DFT-PBEsol predicts that hexagonal LiIO₃ (101̄0) (9.4 Å thick film) has a γ_surf of 0.49 J/m2. HSE06@PBE gives Cd₂HgSSe₂ (100) (Imm2) (8.5 Å thick film) a computed minimum direct energy gap of 1.888 eV. HSEsol predicts that a two-dimensional crystal of Hf₂ZrS₆ has an E_vac − E_CBM of 5.05 eV. DFT-r2SCAN gives MnSe₂ (001) (Pa3̄) (11.6 Å thick film) (remark: not the ground state; doubtful) an electron work function of 4.85 eV. DFT-PBEsol gives Cd₂Zn₃SeTe₄ (Cm) a computed largest energy gap near the Fermi level of 0.519 eV and a computed E_gap (HOMO-LUMO) of 0.519 eV. DFT-PBEsol gives CaPd₂P₂ (I4/mmm) a D(E) averaged from about 0.4 eV below to about 0.4 eV above EF of 0.369 states/eV per atom. DFT-PBE predicts that a bromine substitutional on selenium (Br_Se) in Pb₄S₂SeTe (R3m) (substituted fraction x = 1/4) has a lattice parameter along the a axis of 4.398 Å, a c-axis lattice parameter of 43.12 Å, a ⟨d⟩ from the doped site to its 6 NNs of 3.246 Å and a change in cell volume per atom of 1.096 %. DFT (LDA) gives GaInO₃ (0001) (R3̄) (9.4 Å thick film) (remark: doubtful: it includes the strain energy of another functional's geometry) a γ_surf of 1.40 J/m2. DFT-PBEsol gives HfTiSi₄ (010) (Amm2) (7.2 Å thick film) a γ_surf of 2.17 J/m2. DFT-PBE predicts that TaNbCP (112̄0) (P6̄m2) (6.1 Å thick film) has a computed bandgap energy of 0.00 eV. MACE-MPA-0 (machine-learned potential) gives ZnSiO3 (C2/m) a lowest optical phonon frequency at Γ (imaginary shown as negative) of 100.8 cm-1. DFT-PBE gives TiWO₅ (100) (Pmn2₁) (7.6 Å thick film) an E_vac − E_CBM of 4.69 eV. DFT-r2SCAN gives BaZnF₄ (110) (Cmc2₁) (4.0 Å thick film) a VBM depth below vacuum of 7.16 eV. DFT-PBE gives SnSi₅ (Amm2) a formation energy from the elements of 0.10 eV/atom. DFT-PBEsol gives TaNbAsP (010) (Imm2) (6.9 Å thick film) a computed bandgap energy of 0.00 eV. TPSS gives TiVWMoS8 (Pmm2) (remark: doubtful: the average over energy may be far from the value at the Fermi level itself, and can even change the other way) a D(E) averaged from about 0.4 eV below to about 0.4 eV above EF of 0.475 states/eV per atom. DFT-PBE gives a tungsten substitutional on hafnium (W_Hf) in Hf₂GaSb₃ (P4̄m2) (x_W = 12.5%) a D(E) averaged from about 0.4 eV below to about 0.4 eV above EF of 0.366 states/eV per atom. DFT-r2SCAN gives the (100) surface of TiNbO4 (Cmmm) (9.9 Å film) (remark: doubtful: it includes the strain energy of another functional's geometry) a γ_surf of 0.99 J/m2. LAK predicts that BaSr₂Ti₃O₉ (P3̄m1) has a harmonic average of the effective mass of holes over crystal directions of 1.186 mₑ. DFT (LDA) gives Li3PSe4 (I-42m) a Debye temperature from elastic constants of 192.8 K. GFN1-xTB (tight binding) predicts that NbMoSSe₃ (P3m1) has a D(E) averaged from about 0.4 eV below to about 0.4 eV above EF of 0.531 states/eV per atom. AM05 predicts that a vanadium substitutional on titanium in HfTiSi₂ (Pmc2₁) (substituted fraction x = 1/8) (remark: doubtful: it includes the strain energy of another functional's geometry) has a substitution energy E_sub of 1.05 eV. PBE+D3(BJ) gives a two-dimensional crystal of Al₂SeS (P3̄m1) (N = 3 layers) a computed minimum direct energy gap of 2.462 eV. DFT (LDA) gives MoN (112̄0) (P6₃/mmc) (4.2 Å thick film) (remark: doubtful: it includes the strain energy of another functional's geometry) a γ_surf of 3.01 J/m2. rSCAN gives zinc-blende BP (110) (11.3 Å thick film) an E_vac − E_CBM of 5.33 eV. PET-OMat-S (machine-learned potential) predicts that LaIrCd (P6̄2m) has a bulk modulus of 89 GPa. DFT-PBEsol predicts that Mg₃Cu₅ (010) (Amm2) (17.9 Å thick film) has an electron work function of 4.29 eV. HSE06@PBE gives WMoS₄ (Cm) a computed bandgap energy of 1.32 eV. Experiment gives WMoS4 (alloy, P63/mmc) a band gap of 1.4 eV (photoluminescence at ambient conditions). DFT-PBE gives InGaS₃ (R3c) a bulk modulus of 69 GPa. DFT-PBEsol gives rock-salt ZrN (001) (Fm3̄m) (13.7 Å thick film) a D(E) averaged from about 0.2 eV below to about 0.2 eV above EF of 0.297 states/eV per atom. rev-vdW-DF2 predicts that GeSb₂SeTe₃ (R3m) has a computed bandgap energy of 0.28 eV. PET-OMat-S (machine-learned potential) gives B31 NiSi (001) (11.0 Å thick film) a γ_surf of 1.81 J/m2.